DFT results

At the GGA-PBE level, vacancy-ordered double perovskite Cs₂WCl₆ in Fm-3m, No. 225 shows a volume of 32.8 A^3/atom. In experiments on it, the volume is 29.87 Å³/atom (293 K, diffraction). At the LDA level, LaPd₂Ge₂ in I4/mmm, No. 139 shows a volume of 18.6 A^3/atom. According to GGA-PBE, W₃GeSi₅ in Fmm2, No. 42 (-1% uniaxial strain parallel to [001]) has a volume of 13.9 A^3/atom. According to LDA, B2 IrAl in Pm-3m (-1% uniaxial strain along [111]) has a volume of 13.1 A^3/atom. At the rVV10 level, BN in P-6m2, No. 187 shows a volume of 9.0 A^3/atom. In the lab, BN (F-43m) shows a volume of 5.91 Å³/atom (diffraction). According to GGA-PBEsol, Hf₅TiN₆ in P4/mmm, No. 123 (+2% uniaxial strain parallel to [100]) has a volume of 11.1 A^3/atom. According to rSCAN, TiGeSi₂O₈ in P3m1, No. 156 (P = 20 GPa) has a volume of 17.1 A^3/atom. According to rev-vdW-DF2, GeTe in Ibam, No. 72 has a volume of 35.8 A^3/atom. When GeTe (Fm-3m) is measured, the volume is 26.81 Å³/atom (diffraction). According to GGA-PBEsol, B2 TiRu in Pm-3m, No. 221 has a volume of 14.1 A^3/atom. In experiments on TiRu (Pm-3m), the volume is 14.47 Å³/atom (diffraction). At the SevenNet-l3i5 (machine-learned potential) level, HfNb2 in Fd-3m shows a volume of 19.8 A^3/atom. At the PET-OMAD-S (machine-learned potential) level, Ta₂V₂C₃Si in R3m, No. 160 shows a volume of 11.2 A^3/atom. At the GGA-PBEsol level, RuCoIrPtSi₈ in Pmm2, No. 25 ((001)-plane biaxial strain: -2.4%) shows a volume of 14.4 A^3/atom. At the PET-OMat-S (machine-learned potential) level, WSiC₂ in P6₃mc, No. 186 shows a volume of 11.7 A^3/atom. According to GGA-PBEsol, WNb₃ in P4/mmm, No. 123 has a volume of 16.9 A^3/atom. According to GGA-PBE, HfZrS₃O in Amm2, No. 38 has a volume of 19.8 A^3/atom. At the GFN1-xTB (tight binding) level, AlB₃N₂P₂ in P3m1, No. 156 ((0001)-plane biaxial strain: -1.2%) shows a volume of 10.6 A^3/atom. At the SevenNet-l3i5 (machine-learned potential) level, As2TaNb3Ge4Sb2 in I4mm shows a volume of 18.4 A^3/atom. At the PET-MAD-S 1.6 (machine-learned potential) level, MgCd₂S₃ in P6₃mc, No. 186 ((10-10)-plane biaxial strain: +2%) shows a volume of 24.9 A^3/atom. According to PW91, NiZrF₆ in Fm-3m, No. 225 has a volume of 16.3 A^3/atom. According to r2SCAN+D3(BJ), SnGeSSe₃ in P3m1, No. 156 ((0001)-plane biaxial strain: -0.8%) has a volume of 23.5 A^3/atom. At the MACE-MPA-0+D3(BJ) (machine-learned potential) level, wurtzite AlN in P6₃mc, No. 186 shows a volume of 10.4 A^3/atom. Experiment gives AlN (P63mc) a volume of 10.43 Å³/atom (diffraction). According to SevenNet-0 (machine-learned potential), CrB-type CuZr (+3% uniaxial strain parallel to [001]) has a volume of 17.8 A^3/atom. At the MACE-MPA-0+D3(BJ) (machine-learned potential) level, alpha-BeBr₂ shows a volume of 26.8 A^3/atom. When it is measured, the volume is 26.77 Å³/atom (diffraction). At the GGA-PBE level, VNi₂B₁₂ in C2/c, No. 15 shows a volume of 7.7 A^3/atom.